Simulation summary

Sr2ZnIn2 [C2/m], Mg dopant on a Zn site (Mg_{Zn}), 1 in 6 by r²SCAN+D3(BJ) → electronic DOS in a window of about ±0.4 eV centered on the Fermi energy 0.629 states/eV per atom
KZn2BO3Br2 [R32] by DD-RSH-CAM → calculated width of the largest electronic gap close to E_F 7.624 eV, calculated HOMO-LUMO gap 7.624 eV [experimental value: optical gap 5.93 eV (UV absorption)]
W6Si3CN2 [P2] by DFT (r2SCAN) → K_0 270 GPa
Mg2Pd3Sn [P-3m1] by PET-MAD-S 1.6 (machine-learned potential) → E_f -0.69 eV/atom